Calculated properties

Calculations on Hf2Zr2Nb2C3N3 (Pm) with PET-OMat-S (machine-learned potential) yield a volume of 11.9 Å³ per atom.

With GGA-PBEsol, we obtain for a (1 1 1) slab of RuAg2 (Fm-3m) (3.6 Å thick layer) a calculated band gap of 0.00 eV.

Calculations on a (0 1 0) slab of TiRuO4 (Cmmm) (13.3 Å thick layer) with GGA-PBE yield a magnetic moment of 0.22 μB per atom.

With rSCAN, we obtain for a (1 1 0) slab of niobium phosphide (I41md) (4.7 Å thick layer) (remark: doubtful: it includes the strain energy of another functional's geometry) a surface energy of 2.10 J/m².

With PET-OMat-S (machine-learned potential), we obtain for a neutral C vacancy in Hf4CN3 (Pm-3m) (32-atom cell, from the pure elements) a formation energy of 1.91 eV.

With GGA-PBEsol, we obtain for NbIrSi (Pnma) a volume of 14.6 Å³ per atom. Experimentally, it has a volume of 14.76 Å³/atom (diffraction).

Calculations on thortveitite (scandium disilicate) with GGA-PBE yield a formation energy of -3.17 eV per atom.

Calculations on Ge8SSe5Te2 (Pm) with optB88-vdW yield a formation energy of -0.26 eV per atom.

Calculations on a sheet of 2H-SnS2 (P-3m1) (1 layer) with r2SCAN+rVV10 yield a cleavage energy of 0.26 J/m².

With PBEsol+D3(BJ), we obtain for a sheet of matlockite-type calcium hydride bromide (2-layer slab) an electron affinity of 2.90 eV.

Calculations on Si5GeC4 (Cm) with GFN1-xTB (tight binding) (remark: doubtful: it relaxed to a cell whose proportions differ from the given one's by over 8%) yield a volume of 13.8 Å³ per atom.

Calculations on the point defect V_C (q = 0) (next to 3 Mo and 3 W) in TiWMoC2 (R3m) (35-site supercell, all Δμ = 0 relative to the elemental phases) with PET-OMat-S (machine-learned potential) yield a formation energy of -0.47 eV.

Calculations on the point defect Si_N (site 3 of 4) in Al2TaNbN4O2 (P1) (1/12 substitution) with GGA-PBEsol yield a substitution energy of 5.15 eV.

With LDA, we obtain for a (0 1 0) slab of MgZnO2 (Cm) (8.1 Å thick layer) an electron affinity of 3.83 eV.

Calculations on the point defect B_Si (site 2 of 3) in SnSi3Ge4 (Cm) (dopant: B, 16.7%) with r²SCAN yield a lattice constant a of 13.23 Å, a lattice constant b of 3.898 Å, a lattice constant c of 6.861 Å, a mean distance from the doped site to its 4 nearest neighbours of 2.164 Å and a change in volume per atom of -5.039 %.

Calculations on O substituting for N (next to 3 Ge) in Ge3Si3N8 (P-6) (6.25% O) with MS2 (remark: doubtful) yield a net spin moment of the cell of 0.333 μB and a largest spin moment on one atom of 0.027 μB.

With HSE, we obtain for a sheet of 2H-tungsten ditelluride (layer count 1) an ionization energy of 5.02 eV.

Calculations on S substituting for Cl in fluorite-type SrCl2 (Fm-3m) (1 in 16) with revPBE yield a net spin moment of the cell of 1 μB and a largest spin moment on one atom of 0.775 μB.

Calculations on a sheet of TaMoS4 with GGA-PBE yield a density of states within about 0.4 eV of the Fermi level of 0.425 states/eV per atom.

With vdW-DF2, we obtain for the (11-20) surface of Sc3C2F (P-3m1) (5.0 Å film) an ionization energy of 3.08 eV.

Calculations on nickel diarsenide (Fm-3m) with GGA-PBE yield a lattice constant a of 5.866 Å, a density of 6.864 g/cm³, a mean distance to the nearest neighbour of 2.540 Å and a shortest distance between two atoms of 2.540 Å. Experiment gives NiAs2 (rammelsbergite, Pnnm) a density of 7.1 g/cm³ (specific gravity of natural mineral, ±0.1).

Calculations on a (0 0 1) slab of MoGe (P213) (7.5 Å thick layer) with GGA-PBE yield a surface energy of 1.67 J/m².

Calculations on a sheet of W3S4Se2 (Cm) (2-layer slab) with MACE-MPA-0+D3(BJ) (machine-learned potential) yield a cleavage energy of 0.52 J/m².

Calculations on MnFePtNi5 (P4/mmm) with MACE-MPA-0 (machine-learned potential) yield a bulk modulus of 199 GPa.